First-principles data

Calculations on HfZr2MoO8 (P-4m2) with HSE06@PBE yield a largest spin moment on one atom of 1.673 μB. Calculations on Ag2VF5 (C2/c, No. 15) with r2SCAN yield a largest spin moment on one atom of 1.860 μB. With PBEsol, we obtain for YFeS3 (Pm-3m) (remark: doubtful) a largest spin moment on one atom of 2.240 μB. With LDA, we obtain for tolbachite (CuCl2) (C2/m) a largest spin moment on one atom of 0.000 μB. Measurements on it find an ordered moment of 0.5 μB (monoclinic layered, for Cu, 2 K, neutron powder diffraction). Calculations on Ca2Cr2O5 (Pbam) with optB88-vdW (remark: not the ground state) yield a largest spin moment on one atom of 2.720 μB. Calculations on Li2FeO3 (Cmc2_1, No. 36) ((100) biaxial strain, ε = +2%) with LDA+U yield a largest spin moment on one atom of 3.348 μB. With revPBE, we obtain for HgMn2SeTe2 (P3m1, No. 156) (remark: not the ground state) a largest spin moment on one atom of 4.287 μB. Calculations on rhombohedral CrCl3 (R-3) with rVV10 yield a largest spin moment on one atom of 2.584 μB. Experimentally, it has an ordered moment of 2.86 μB (single crystal, for Cr, 5.5 K, single-crystal neutron diffraction). With r2SCAN, we obtain for O3-lithium titanium disulfide (remark: doubtful) a largest spin moment on one atom of 0.753 μB. Calculations on CaCo2O4 (Pnma) with PBE+U yield a largest spin moment on one atom of 0.000 μB. Calculations on Ag4Fe2O5 (Fddd) with PBE+U yield a largest spin moment on one atom of 4.200 μB. Calculations on Ba2CoGaF9 (P2_1, No. 4) with r2SCAN yield a largest spin moment on one atom of 2.750 μB. With r2SCAN, we obtain for LiMnZr2F11 (C2/m, No. 12) a largest spin moment on one atom of 4.640 μB. With r2SCAN, we obtain for a two-dimensional (2D) nanosheet of chromium thiobromide (CrSBr) (ΔL/L0 = +2.4% along the in-plane direction orthogonal to a shortest lattice vector, other dimensions clamped) a largest spin moment on one atom of 3.074 μB, an energy relative to the unstrained cell of 5.129 meV/atom and a uniaxial stress, positive in tension of 2.414 N/m. With PBE+U, we obtain for Ba2MnTcO6 (I4/mmm) a largest spin moment on one atom of 4.550 μB. Calculations on Li3Fe3PdO8 (R-3m, No. 166) ((0001) biaxial strain, ε = +1.6%) with AM05+U yield a largest spin moment on one atom of 4.274 μB. With r2SCAN, we obtain for Tl2NiC2O6 (R-3) a largest spin moment on one atom of 1.720 μB. Calculations on Ag2CoO2 (R-3m, No. 166) with PBE yield a largest spin moment on one atom of 0.159 μB. Calculations on LiVF3 (R-3, No. 148) with PBE yield a largest spin moment on one atom of 2.924 μB. With PBE+U, we obtain for InFe2GaO6 (P-3m1) (spins ferromagnetic) a largest spin moment on one atom of 4.196 μB. With PBE, we obtain for Cs2Fe3ZrF12 (R-3m, No. 166) (remark: doubtful) a largest spin moment on one atom of 3.561 μB. With PBEsol, we obtain for Cs2NiO2 (I4/mmm, No. 139) ((001) biaxial strain, ε = -2.4%) a largest spin moment on one atom of 1.180 μB, an energy relative to the unstrained cell of 4.255 meV/atom and a mean in-plane stress, positive in tension of -1.050 GPa. Calculations on Li2MnV3O8 (R3m, No. 160) (pressure: 2 GPa, input structure: R3) with AM05 yield a largest spin moment on one atom of 4.125 μB and an enthalpy relative to the R3m structure of 0.00 meV/atom. Calculations on sodium ferrate(VI) (Na2FeO4) (Cmcm, No. 63) with HSE06 yield a largest spin moment on one atom of 1.493 μB.